DFT results

BaS₃ (barium trisulfide) (space group P4̄2₁m) was studied in HSE, where its V/N equals 25.1 Å3/atom. In experiments on BaS3 (P21212), the volume is 24.16 Å³/atom (diffraction).

Within r²SCAN, BaNb₂O₆ (barium metaniobate) (space group C2/m) (uniaxial [001] strain of -1.6%) (remark: without LO-TO splitting) is found to have a highest optical phonon frequency at Γ of 854 1/cm.

Within r²SCAN, RbTaF₆ (rubidium hexafluorotantalate(V)) (space group Fm3̄m) (+2% uniaxial deformation along [001], cell otherwise fixed) (remark: without LO-TO splitting) is found to have a highest optical phonon frequency at Γ of 690 1/cm.

InGaPSb (space group P2₁/m) was studied in r²SCAN, where its E_form equals -0.02 eV atom⁻¹.

B₃As₂Sb (space group I4̄m2) (at p = 2.5 GPa) was studied in r²SCAN (remark: without LO-TO splitting), where its highest optical phonon frequency at Γ equals 710 1/cm.

Within DFT-LDA, CaMgS₂ (space group Cmcm) is found to have a CBM effective mass of 0.57 m_e.

zinc-blende AlAs (space group F-43m) (+2% biaxial strain in the (111) plane) was studied in GFN1-xTB (tight binding), where its ΔE vs. the undeformed cell equals 6.612 meV/atom and its average of the two in-plane principal stresses (tension taken as positive) equals 2.375 GPa.

Al₃AsSb₂ (space group I4̄m2) (uniaxial [001] strain of -1.5%) was studied in HSE, where its theoretical VBM–CBM gap equals 1.60 eV.

Within DFT-LDA, YGaH₆ (space group R3̄m) is found to have a lowest ω_opt(Γ) (< 0 if imaginary) of 143.0 1/cm.

Within GGA-PBEsol, Ge₃C (space group R3̄m) (remark: without LO-TO splitting) is found to have a highest optical phonon frequency at Γ of 636 1/cm.

Within r²SCAN, NaGaSTe (space group Cc) is found to have a cell parameter a of 9.347 Å, a lattice parameter b of 9.798 Å, a cell length c of 6.412 Å, a density of 3.785 g/cm³, an average nearest-neighbor distance of 2.493 Å and a β (conventional cell) of 131.0 deg.

Nb3Pd2 (space group I4/mmm) (+1.5% biaxial strain in the (001) plane) was studied in PET-OMat-S (machine-learned potential), where its V/N equals 17.2 Å3/atom.

WPtAg (space group P4/nmm) (+1.2% biaxial strain parallel to (001)) was studied in HSE, where its theoretical VBM–CBM gap equals 0.00 eV.

YInSe₃ (space group R3c) was studied in BEEF-vdW, where its E_form equals -1.15 eV atom⁻¹.

Within PET-OMat-S (machine-learned potential), Hf₂PdSi₂ (space group Immm) is found to have a lowest ω_opt(Γ) (< 0 if imaginary) of 90.52 1/cm.

Within GGA-PBEsol, BaMg₂P₂ (space group Fddd) is found to have a G_Hill of 18.68 GPa, an E_VRH of 50.15 GPa, a VRH Poisson's ratio of 0.342, an isotropic aggregate V_P of 4.852 km s⁻¹ and a transverse acoustic velocity v_T in polycrystalline form of 2.376 km s⁻¹.

Pb4CdS3Se2 (space group I4mm) was studied in PET-MAD-S 1.6 (machine-learned potential), where its V/N equals 26.7 Å3/atom.

TaV4W (space group F-43m) was studied in PET-OMat-S (machine-learned potential), where its E_form equals -0.11 eV atom⁻¹.

BaMgPH (space group P6₃mc) was studied in GGA-PBEsol, where its C13 equals 26.67 GPa, its C33 equals 72.88 GPa, its C44 equals 35.08 GPa, its VRH Poisson's ratio equals 0.226, its isotropic aggregate V_P equals 4.950 km s⁻¹ and its transverse acoustic velocity v_T in polycrystalline form equals 2.946 km s⁻¹.

MgAg₂SiTe₄ (space group I4̄) was studied in PET-OMat-S (machine-learned potential), where its E_form equals -0.29 eV atom⁻¹.

Within GGA-PBEsol, TiS2 (space group Pbca) is found to have a V/N of 16.6 Å3/atom. When TiS2 (C2/m) is measured, the volume is 39.12 Å³/atom (diffraction).

Cd₂SnPbAs₄ (space group I4̄2m) was studied in HISS, where its mean density of states in a window of roughly ±0.2 eV centred on E_F equals 0.016 states/eV per atom.

Within OFR2, Zr₂CrZn₃ (space group R3̄m) is found to have a net magnetic moment μ of 0.00 μB/atom.

Within HSE, Zr3HfN4 (space group Pmm2) (remark: doubtful: it includes the strain energy of another functional's geometry) is found to have an E_form of -1.80 eV atom⁻¹.